Computed values

compound, space group, system, functional, remark, result, experiment
RbTlS, "R3m, no. 160", -, WC, -, computed minimum direct energy gap 1.636 eV, -
YAu₂Cd, "Fm3̄m, no. 225", -, HSE06, doubtful: it includes the strain energy of another functional's geometry, ΔHf -0.69 eV atom⁻¹, -
InAuI₂, "C2/m, no. 12", -0.5% uniaxial strain along [100], PBEsol+D3(BJ)+SOC, -, computed minimum direct energy gap 1.048 eV, -
ScGaAlN₃, "Imm2, no. 44", at 5 GPa, PET-OMAD-S (machine-learned potential), -, "mean phonon thermal conductivity κph at a temperature of 300 K 10.24 W/mK; κl,avg (300 K, no isotope scattering) 10.27 W/mK", -
TiWSeTe₃, "P3m1, no. 156", -, LDA, -, V/N 23.1 A^3/atom, -
InBiTe2, R3m, -, PBEsol, -, V/N 33.1 A^3/atom, -
ordered GaTe₀.₁₂₅Se₀.₈₇₅, "P3m1, no. 156", -1.5% uniaxial strain along [11-20], rVV10, -, lowest q = 0 optical phonon frequency ν_opt (minus sign if imaginary) 11.60 cm^-1, -
rhombohedral nickel trifluoride, "R3̄c, no. 167", -, optPBE-vdW, -, net magnetization 0.25 Bohr magnetons per atom, -
ZrPt2Ni, P4/mmm, -, LDA, -, density of states N(E) averaged over approximately EF ± 0.4 eV 0.382 states/eV per atom, -
scandium aluminate, "P2₁/m, no. 11", -3% biaxial strain in the (100) plane, HSE06+BSE, -, binding energy of the first direct exciton 1.309 eV; excitation energy of the lowest-lying bright excitonic state 5.671 eV; index of refraction at 589 nm (excitons included) 1.920, -
Mg₃PtSi₃Ge₂, "P6̄2m, no. 189", -, r2SCAN-L, -, ΔHf -0.09 eV atom⁻¹, -
AgY4Ga3, P4/mmm, -, PET-OMat-S (machine-learned potential), without LO-TO splitting, top zone-centre optical mode 193 cm^-1, -
LiFeTi₂O₆, "R3, no. 146", -, PBEsol+SOC, not the ground state, net magnetization 0.50 Bohr magnetons per atom, -
Sc₃RhNi₂, "P4/mmm, no. 123", -, r2SCAN, -, "ρab (phonon-limited, 300 K) 10.77 μΩ-cm; ρph(300 K) along c 7.160 μΩ-cm; electron-phonon coupling strength λ 0.210; mean free path le of conduction electrons at 300 K 11.67 nm", -
anduoite (ruthenium diarsenide), -, +1% uniaxial strain along [001], HSE06, -, computed minimum direct energy gap 1.534 eV, -
GaAl3PAs3, Cm, -, GFN1-xTB (tight binding), -, V/N 22.0 A^3/atom, -
NaLuTe₂, "P3̄m1, no. 164", -, PBEsol, -, "lowest q = 0 optical phonon frequency ν_opt (minus sign if imaginary) 93.35 cm^-1; mean phonon thermal conductivity κph at a temperature of 300 K 2.011 W/mK; κph(300 K) perpendicular to the c axis 2.437 W/mK; lattice thermal conductivity in the c direction at 300 K 1.157 W/mK; κl,avg (300 K, no isotope scattering) 2.027 W/mK", -
tantalum disulfide, "R3̄m, no. 166", -, vdW-DF3-opt1, -, V/N 19.4 A^3/atom, TaS2 (Fmm2): volume = 35.06 Å³/atom (diffraction)
Ti2VCN2, Imm2, -, PBEsol, -, ΔHf -1.40 eV atom⁻¹, -
Zr₂VN₃, "C2/m, no. 12", -, r2SCAN+rVV10, -, density of states N(E) averaged over approximately EF ± 0.4 eV 0.321 states/eV per atom; degree of spin polarisation around EF 24.41 %; max. atomic spin moment ms 1.940 Bohr magnetons, -
Y₂AgF₈, "C2/m, no. 12", -, r2SCAN, -, computed electronic band gap 0.00 eV, -
Ba₂AuAs, "Fm3̄m, no. 225", -, PBEsol+D3, -, ΔHf -0.99 eV atom⁻¹, -
LiIrS₂, "P3̄m1, no. 164", -, HSE06, -, computed minimum direct energy gap 2.376 eV, -
anti-ThCr2Si2-type Er₂BiO₂, "I4/mmm, no. 139", -, HSEsol, -, V/N 19.2 A^3/atom, -